We ran WC on AlAuNb in I4mm and found that its mean atomic volume is 16 A^3/atom. We ran DFT (LDA) on Ti3Cu2 in I4/mmm (at 8 GPa) and found that its mean atomic volume is 13 A^3/atom. When C3Mo4NTi4 in I4mm is calculated with DFT-HSE06, the mean atomic volume is 12 A^3/atom. We ran vdW-DF on HfRuI6 in P-31m and found that its mean atomic volume is 41 A^3/atom. We ran PET-OMat-S+D3(BJ) (machine-learned potential) on zirconium disulfide in P63mc (under uniaxial strain of +2.4% in the [0001] direction) and found that its mean atomic volume is 23 A^3/atom. When cubic ReO3 in Pm-3m (at 6 GPa) is calculated with DFT-r2SCAN, the mean atomic volume is 13 A^3/atom. Measurements on ReO3 (Pm-3m) at ambient pressure find a volume of 13.02 Å³/atom (diffraction). We ran PET-OMAD-S (machine-learned potential) on rhodium monophosphide in Pnma and found that its mean atomic volume is 14 A^3/atom. When PdPt2Sc2Zr in C2/c is calculated with DFT-PBEsol, the mean atomic volume is 18 A^3/atom.